PBE predicts that WZ InP has an electron effective mass of 0.04 m0. Experiment gives InP (P63mc) an electron mass of 0.078 m_e (nanostructure, along c, magneto-photoluminescence up to 29 T).
HSE06+D3(BJ) predicts that a freestanding sheet of BiSbSe$_3$ (two layers, parallel, Se over Sb) has a calculated lowest direct bandgap of 0.862 eV.
LDA gives a freestanding sheet of GaTe (two layers, turned 180°, Te over Ga) an ionisation energy of 5.11 eV.
SCAN gives NbYO$_4$ (space group P2/c) a harmonic mean of the directional hole effective masses of 1.721 m0.
PBE gives PbGeC$_2$ (space group P6$_3$mc) an atomic volume of 15.4 Å^3/atom.
PBE predicts that Pt2NiPdGe4 (space group P21) (2 + 2 superlattice) has an average distance from Ni to its 10 nearest neighbors of 2.705 Å and an average distance from Pd to its 10 nearest neighbors of 2.750 Å.
PBE predicts that B3 AlP has an atomic volume of 20.9 Å^3/atom.
PBE gives MnFeB$_2$ (space group Pmn2$_1$) an atomic volume of 8.2 Å^3/atom.
r2SCAN+D4 predicts that a freestanding sheet of ordered In$_{0.5}$Ga$_{0.5}$S (two layers, turned 180°, S over a hollow) (remark: doubtful) has an ionisation energy of 6.59 eV.
r2SCAN+SOC predicts that a freestanding sheet of PbGeSe$_2$Te has a DOS within ~0.2 eV of E$_F$ of 0.665 states/eV per atom.
LDA predicts that a freestanding sheet of GaSe (two layers, turned 180°, Se over a hollow) has an ionisation energy of 5.60 eV.
SCAN predicts that Mg$_3$O$_2$Se (space group P$\bar{3}$m1) (remark: doubtful: it includes the strain energy of another functional's geometry) has a ΔH$_f$ of -2.16 eV per atom.
PBEsol predicts that ordered RbLiSe$_{0.5}$S$_{0.5}$ (space group P4mm) (1 + 1 superlattice) has an atomic volume of 24.4 Å^3/atom.
vdW-DF-cx predicts that cubic AlLaO$_3$ (space group Pm$\bar{3}$m) (remark: doubtful: it includes the strain energy of another functional's geometry) has a ΔH$_f$ of -3.56 eV per atom. As measured, AlLaO3 (perovskite, R-3c) has a formation enthalpy of -1801.6 kJ/mol, or -3.7345 eV/atom (298 K).
PBE0@PBE predicts that ordered W$_{0.5}$Mo$_{0.5}$Se$_2$ (space group P$\bar{6}$m2) has a calculated energy band gap of 1.86 eV. As measured, W0.5Mo0.5Se2 (monolayer, P63/mmc) has an optical gap of 1.63 eV (monolayer, 12 K, photoluminescence).
PBEsol gives Al$_2$In$_2$ScYN$_6$ (space group P3m1) (1 + 1 superlattice) a ΔH$_f$ of -0.93 eV per atom.